Q: What does r2SCAN give for Al7Mn4 (I4/mmm, no. 139)?
A: The largest atomic magnetic moment is 3.12 μB, the saturation magnetization is 0.00 T, the abs((N_↑ − N_↓)/(N_↑ + N_↓)) at EF is 0.00 % and the FM stabilisation energy against the most favourable competing order is -35 meV per magnetic atom.

Q: What does r2SCAN give for a MgO2Zn(112) slab (I-42d, no. 122)?
A: The surface energy is 1.67 J/m².

Q: What does r2SCAN give for Bi11EuFO29S6 (P1, no. 1)?
A: The average volume per atom is 14.4 Å^3/atom.

Task: estimate the r2SCAN result for CuS6Sc7 (R-3, no. 148).
Answer: calculated density 3.79 g/cm3, energy relative to the most stable decomposition products 15 meV per atom, cohesive energy 5.40 eV atom⁻¹ and density of states at the Fermi level 0.38 per eV per atom

Q: What does r2SCAN+U+rVV10 give for BiFeO3 (P4mm)?
A: The largest atomic magnetic moment is 3.73 μB, the saturation magnetization is 0.00 T and the FM stabilisation energy against the most favourable competing order is -147 meV per magnetic atom.
In experiments on BiFeO3 (R3c), the saturation magnetisation is 0.0013 T (298 K, approximate, epitaxial film of an antiferromagnet). In experiments on BiFeO3 (perovskite, R3c), the ordered moment is 3.7 μB (for Fe, neutron diffraction).

Q: What does r2SCAN give for AlCLi (Fddd, no. 70) (ISPIN = 1)?
A: The calculated density is 2.46 g/cm3 and the cohesive energy is 4.45 eV atom⁻¹.

Q: What does r2SCAN give for Mo2N11NaSc2Ti6 (R-3m, no. 166)?
A: The heat of formation is -1.60 eV atom⁻¹.

Task: estimate the RPBE result for the (31-3) surface of η2-CuAl (C2/m).
Answer: surface energy 1.10 J/m²

Task: estimate the r2SCAN result for O6Sc3Y (P2_1/m, no. 11).
Answer: elongation of the crystal's equilibrium form 1.18, particle flatness (Wulff model) 1.02, proportion of the equilibrium particle surface occupied by the dominant facet type 30 %, surface energy weighted by Wulff facet area fractions 1.38 J/m², E_f of a 5 nm nanoparticle -3.691 eV atom⁻¹ and Wulff crystal sphericity 0.92

Q: What does HSE06 with spin-orbit coupling give for BrMgNa2Sb (P4/nmm, no. 129)?
A: The difference between the direct and fundamental band gaps (HSE06+SOC) is 0.00 eV and the HSE06 band gap reduction due to spin-orbit coupling is 0.16 eV.

Task: estimate the r2SCAN+rVV10 result for AsInSe4Zn4 (R3m, no. 160).
Answer: net magnetization 0.00 μ_B/atom

Q: What does r2SCAN give for GeNaO8Rh3 (R-3m, no. 166)?
A: The shear modulus G is 33 GPa and the Young modulus is 82 GPa.

Q: What does r2SCAN+rVV10 give for the (100) surface of Hg10GeTcSe4S8 (Pc)?
A: The surface energy is 0.29 J/m².

Task: estimate the r2SCAN result for Mg2Se3Sn (C2/c, no. 15).
Answer: average volume per atom 23.1 Å^3/atom

Q: What does r2SCAN give for the (100) surface of ZrTaRu2SbTe (P-4m2) (remark: may be polar)?
A: The surface energy is 1.76 J/m².

Task: estimate the r2SCAN result for FePt (P4/nmm, no. 129).
Answer: largest atomic magnetic moment 3.18 μB, saturation magnetization 1.45 T, abs((N_↑ − N_↓)/(N_↑ + N_↓)) at EF 61 % and FM stabilisation energy against the most favourable competing order 8 meV per magnetic atom
Measurements on FePt (L1_0, P4/mmm) find a saturation magnetisation of 1.433 T (approximate). Measurements on FePt (P4/mmm) find an ordered moment of 2.8 μB (for Fe).